1. body-centered cubic palladium: PW91 (remark: doubtful: it includes the strain energy of another functional's geometry) energy relative to the hcp structure 7.47 meV/atom
2. tetragonal KScTi2O6 (space group P4/mmm, no. 123): MACE-MPA-0 (machine-learned potential) (remark: without LO-TO splitting) highest zone-center phonon 859 cm⁻¹
3. tetragonal Hf8N5 (space group P-4m2, no. 115), uniaxial strain ε = +3.6% along [001]: r²SCAN (remark: doubtful) energy relative to the unstrained cell 15.62 meV/atom
4. MoSeTe, ultrathin sheet, uniaxial strain εxx = +3%, x ∥ shortest lattice vector: PBEsol energy relative to the unstrained cell 8.205 meV/atom, uniaxial stress, positive in tension 2.605 N/m
5. HfTiN2 (space group C2/m), R-3m order: PBEsol volume 10.4 Å³ per atom
6. WMoS2Se2 (space group P-6m2), +0.75% uniaxial strain along [1-100]: r2SCAN+D3(BJ)-ATM electron effective mass 0.41 electron masses
7. orthorhombic V3NbC3Si (space group Immm, no. 71): LDA volume 10.6 Å³ per atom
8. trigonal Rb2AgI3 (space group P-3m1, no. 164): MACE-MPA-0 (machine-learned potential) (remark: without LO-TO splitting) highest zone-center phonon 122 cm⁻¹
9. monoclinic InGaAl2O6 (space group Cm, no. 8): SevenNet-0 (machine-learned potential) shear modulus (Hill average) 62.13 GPa, Young's modulus (Hill average) 163.4 GPa, Poisson's ratio (Hill average) 0.315, longitudinal speed of sound in a polycrystal 6.848 km/s, transverse speed of sound in a polycrystal 3.556 km/s, elastic Debye temperature 527.9 K
10. AlB2-type VB2 (space group P6/mmm): PBEsol density of states within about 0.2 eV of the Fermi level 0.394 states/eV per atom, mean Fermi velocity 4.983 10⁵ m/s, Drude plasma energy (mean over directions) 6.120 eV, Drude plasma energy (in the basal plane) 5.827 eV, Drude plasma energy (along c) 6.668 eV, resistivity times mean free path, ρλ (mean over directions) 7.110 10⁻¹⁶ Ω m²
11. orthorhombic KFeZr2O6 (space group Amm2, no. 38): PBEsol (remark: not the ground state) magnetic moment 0.50 μB per atom
12. monoclinic W4SSe7 (space group Pm, no. 6), sheared by +3.6% between the [010] and [001] axes: GFN1-xTB (tight binding) (remark: doubtful) electron effective mass 0.57 electron masses
13. tetragonal IrAgCuAl9 (space group P4mm, no. 99), under biaxial strain of +2.25% in the (001) plane, other dimensions fixed: PBEsol mean distance to the nearest neighbour 2.766 Å, shortest distance from Ag to its first shell of neighbours 2.842 Å, longest distance from Ag to its first shell of neighbours 2.932 Å
14. B8 barium monoxide: r²SCAN static dielectric constant 23.4; vs measured: BaO (Fm-3m): static permittivity 34 (298 K)
15. monoclinic W2Mo2S5Se3 (space group Pm, no. 6), uniaxial strain ε = -1.2% along [100]: PBE+D3(BJ) lattice constant a 5.467 Å, lattice constant b 3.208 Å, lattice constant c 12.46 Å, density 7.271 g/cm³, mean distance to the nearest neighbour 2.425 Å, shortest distance from Mo to its first shell of neighbours 2.392 Å
16. rhombohedral In2SeS (space group R3m, no. 160): PET-OMat-S+D3(BJ) (machine-learned potential) formation energy -0.54 eV per atom
17. monoclinic Ta3Ir2Co6Al (space group Cm, no. 8), P = 12 GPa: PBE density of states within about 0.4 eV of the Fermi level 1.052 states/eV per atom
18. tetragonal LaInPb (space group I41md, no. 109): SevenNet-0 (machine-learned potential) lowest optical phonon at the zone centre (negative if imaginary) -42.55 cm⁻¹
19. tetragonal In3P2Sb (space group I-4m2, no. 119): PBEsol bulk modulus 57 GPa
20. InYAl2N4 (space group P-42m): HSE06 calculated band gap 2.39 eV
21. tetragonal WCoNi2Si8 (space group P4mm, no. 99): PET-OMat-S (machine-learned potential) elastic constant C44 97.64 GPa, Poisson's ratio (Hill average) 0.306, longitudinal speed of sound in a polycrystal 6.675 km/s, transverse speed of sound in a polycrystal 3.527 km/s, elastic Debye temperature 490.0 K
22. hexagonal SbTe (space group P63/mmc, no. 194): MS2 (remark: doubtful: it includes the strain energy of another functional's geometry) energy relative to the P-3m1 structure 345.8 meV/atom
23. cubic copper aluminate (CuAl2O4) (space group Fd-3m, no. 227): MACE-MPA-0 (machine-learned potential) bulk modulus 182 GPa
24. trigonal aluminum antimonate (AlSbO4) (space group P3121, no. 152), under biaxial strain of +3% in the (0001) plane: PBE strain normal to the (0001) plane -1.195 %
25. tetragonal Ba3ZrHf2O9 (space group P4/mmm, no. 123): HSE06 calculated band gap 4.87 eV
26. GeSiO4 (space group P21), +2% biaxial strain in the (001) plane: HSE06@PBE calculated band gap 6.24 eV
27. FeCo2Si (space group Fm-3m): PBE (remark: doubtful) density of states within about 0.2 eV of the Fermi level 0.783 states/eV per atom, spin polarisation near the Fermi level -52.65 %
28. hcp cobalt, P = 15 GPa: PET-OMat-S (machine-learned potential) volume 9.6 Å³ per atom; vs measured: Co (P63/mmc) at ambient pressure: volume 11.08 Å³/atom (diffraction)
29. GaBP2 (space group P3m1): LDA lowest optical phonon at the zone centre (negative if imaginary) 118.4 cm⁻¹
30. orthorhombic Ti3Zn (space group Pmm2, no. 25), under biaxial strain of -1.5% in the (001) plane: LDA (VWN) density of states within about 0.2 eV of the Fermi level 1.089 states/eV per atom, mean Fermi velocity 1.597 10⁵ m/s
31. wurtzite gallium(III) nitride (space group P63mc, no. 186), under biaxial strain of +3.6% in the (11-20) plane: Tersoff (force field) volume 11.9 Å³ per atom; vs measured: unstrained GaN (P63mc): volume 11.52 Å³/atom (diffraction)
32. trigonal InGa3S4 (space group P3m1, no. 156): HSE06@PBE calculated smallest direct gap 2.072 eV